Simulation summary

crystal	space group	case	method	result	observed
Ba2MgP2	Cmc2_1	-	DFT-r2SCAN	theoretical minimum direct energy gap 1.453 eV	-
MgS2(001) surface	Pa-3	6.1-Å-thick slab	DFT-HSE06	theoretical minimum direct energy gap 3.816 eV	-
K2LiScCl6(100) surface	I4/m	13.8-Å-thick slab	DFT-PBEsol	theoretical minimum direct energy gap 3.271 eV	-
LaFI2	P6_3/mmc	2D sheet, 4L	rVV10	theoretical minimum direct energy gap 2.549 eV	-
Cs5HF4(110) surface	I4/m	20.1-Å-thick slab	HSE12s	theoretical minimum direct energy gap 3.649 eV	-
SrSiAs2(110) surface	I-42d	10.1-Å-thick slab	GW (G0W0@r2SCAN)	theoretical minimum direct energy gap 2.587 eV	-
Al5P3As2	Cm	(010) surface, 7.8 Å film	HISS	theoretical minimum direct energy gap 2.465 eV	-
HgTeSe2	C2/m	2D sheet, 2L	HSEsol	theoretical minimum direct energy gap 1.296 eV	-
BaSiF6(110) surface	Fm-3m	12.1-Å-thick slab	DFT-HSE06	theoretical minimum direct energy gap 7.023 eV	-
Ca2AlGeAs	P21/m	(010) surface, 16.9 Å film	EV93	theoretical minimum direct energy gap 0.728 eV	-
Cu2Bi2O2SSe	P4mm	-	DFT (LDA)	theoretical minimum direct energy gap 0.340 eV	BiCuOS0.5Se0.5 (alloy, P4/nmm): band gap 0.89 eV (infrared diffuse reflectance)
Cd3Hg2S2Te3	Cm	(010) surface, 8.8 Å film	DFT-r2SCAN	theoretical minimum direct energy gap 1.495 eV	-
CaInO2Cl	C2/m	-	HISS	theoretical minimum direct energy gap 5.449 eV	-
BaBi2O4	R-3m	2D sheet, 2L	HISS	theoretical minimum direct energy gap 4.181 eV; hole effective mass mh* harmonically averaged over directions 0.635 m_e	-
Y2AuCuSi2(11-20) surface	P-6m2	4.2-Å-thick slab	DFT-r2SCAN	theoretical minimum direct energy gap 0.469 eV	-
NaAg2AsO4	I-42m	(100) surface, 9.9 Å film	DFT-PBEsol	theoretical minimum direct energy gap 0.678 eV	-
AgIn2SbTe2	Cmc21	(110) surface, 13.7 Å film	DFT-HSE06	theoretical minimum direct energy gap 0.958 eV	-
TaIrGe	F-43m	-	SG4	theoretical minimum direct energy gap 1.676 eV	-
RhPCl2	P3m1	2D sheet, 2L	HISS	theoretical minimum direct energy gap 3.458 eV	-
MgI2	P3m1	2D sheet, layer count 1	HSEsol	theoretical minimum direct energy gap 5.017 eV; hole effective mass mh* harmonically averaged over directions 0.590 m_e	-
SnGe2(100) surface	C2/m	film thickness: 12.6 Å, termination: H	DFT-r2SCAN	theoretical minimum direct energy gap 0.447 eV	-
Ra2TeH2	-	(101) film, about 8 Å thick (on the ordered crystal's own axes)	HSE12s	theoretical minimum direct energy gap 2.166 eV	-
CaSnS2(100) surface	P4/nmm	8.1-Å-thick slab	DFT-HSE06	theoretical minimum direct energy gap 2.059 eV	-
NaO2Br	P21/c	-	DFT-HSE06	theoretical minimum direct energy gap 3.784 eV	-